{"compound": "C5H12Cl2N2Pd", "space_group": "P2_12_12_1, no. 19", "system": "at 1.5 GPa", "method": "rVV10", "V/N [Å3/atom]": 9, "expt.": "C5H12Cl2N2Pd (P212121) at ambient pressure: volume 10.13 Å³/atom (150 K, diffraction)"}
{"compound": "Cu2HgPbSe2Te2", "space_group": "C2", "system": "-3% uniaxial strain along [001]", "method": "GGA-PBEsol", "V/N [Å3/atom]": 27}
{"compound": "VMnAl2", "space_group": "P4/mmm, no. 123", "system": "-3% biaxial strain in the (001) plane", "method": "r²SCAN", "remark": "doubtful", "V/N [Å3/atom]": 13}
{"compound": "Fr3RbCu4", "space_group": "Pmmm, no. 47", "system": "-1% biaxial strain in the (001) plane", "method": "r2SCAN0", "V/N [Å3/atom]": 42}
{"compound": "body-centered cubic tin", "system": "at 4.5 GPa", "method": "vdW-DF2", "V/N [Å3/atom]": 30, "expt.": "Sn (I41/amd) at ambient pressure: volume 27.06 Å³/atom (298 K, diffraction)"}
{"compound": "Co3Ga2In2", "space_group": "R-3m, no. 166", "method": "r²SCAN", "V/N [Å3/atom]": 15}
{"compound": "Y2Al3BN6", "space_group": "R3, no. 146", "method": "GGA-PBEsol", "V/N [Å3/atom]": 13}
{"compound": "Zr4VGe3", "space_group": "I4/mcm, no. 140", "method": "PET-OMat-S (machine-learned potential)", "V/N [Å3/atom]": 18}